DFT results

crystal & space group & case & functional & volume [Å³/atom] & observed \\
\hline
BiCuSeCl$_2$ & Cmcm, orthorhombic & - & r²SCAN+D4 & 23 & - \\
CsB(OH)$_4$ & P42$_1$2, tetragonal & without spin polarization & r2SCAN & 11 & - \\
NbO$_2$I & Pnma, orthorhombic & - & r²SCAN+D4 & 20 & - \\
SrGaSi & P-6m2 & - & r²SCAN+rVV10 & 24 & - \\
NbW & Pm$\bar{3}$m, cubic & - & r2SCAN & 17 & - \\
Y2BiO2 & I4/mmm & - & r²SCAN+rVV10 & 20 & - \\
BaBiS$_2$F & P2$_1$/m, monoclinic & - & r²SCAN+rVV10 & 25 & - \\
MgZr$_2$N$_2$I$_4$ & C2/m, monoclinic & - & r²SCAN+rVV10 & 26 & - \\
Sc$_2$CI & P6$_3$/mmc, hexagonal & - & r2SCAN & 19 & - \\
Cr3Zn2C & P4132 & no spin & r2SCAN & 11 & - \\
CaY$_5$As$_4$ & P$\bar{3}$m1, trigonal & - & r2SCAN & 28 & - \\
Li4FeSb2 & P4222 & - & r2SCAN & 18 & - \\
L10 TiHg & - & - & PBEsol & 18 & volume = 18.29 Å³/atom (diffraction) \\
CaPdSi$_3$ & I4mm, tetragonal & - & r2SCAN & 18 & - \\
Lu$_7$Y$_2$Cu$_6$ & I4/mmm, tetragonal & - & r2SCAN & 22 & - \\
TlI-type tin(II) sulfide & - & - & vdW-DF3-opt2 & 24 & SnS (Pnma): volume = 24.31 Å³/atom (diffraction) \\
GaGeSe & R-3m & - & optB86b-vdW & 25 & - \\
V2O5 & P4/nmm & - & r²SCAN+rVV10 & 12 & V2O5 (Pmmn): volume = 12.65 Å³/atom (diffraction) \\
Zn$_2$Te & Fm$\bar{3}$m, cubic & - & r²SCAN+rVV10 & 25 & - \\
BaIn$_2$Te$_4$ & I422, tetragonal & - & r²SCAN+rVV10 & 37 & - \\
CsCo2VS6 & Cm & - & r2SCAN & 23 & - \\
GeAs2Te2 & P21/m & - & r2SCAN & 28 & - \\
NaLiBi$_2$Te$_4$ & R$\bar{3}$m, rhombohedral & - & r2SCAN & 31 & - \\
thortveitite-type Mg2As2O7 & C2/m & - & HSE06 & 12 & volume = 11.77 Å³/atom (diffraction) \\
Ti2NbB2 & P4/mbm & - & r2SCAN & 12 & - \\
TbTl$_7$ & P4/mmm, tetragonal & - & r2SCAN & 28 & - \\
Ba$_2$BiScO$_5$ & I4mm, tetragonal & - & r2SCAN & 17 & - \\
Ba$_2$CaAu$_2$ & Immm, orthorhombic & - & PBE & 35 & - \\
Hf$_3$Nb$_3$H & Pmm2, orthorhombic & - & r2SCAN & 18 & - \\
TlBa$_2$BiS$_4$ & Cmmm, orthorhombic & - & r²SCAN+rVV10 & 30 & - \\
RbI$_2$ & P$\bar{1}$, triclinic & - & rev-vdW-DF2 & 47 & - \\
BiSbI$_6$ & P312, trigonal & - & r²SCAN+D4 & 43 & - \\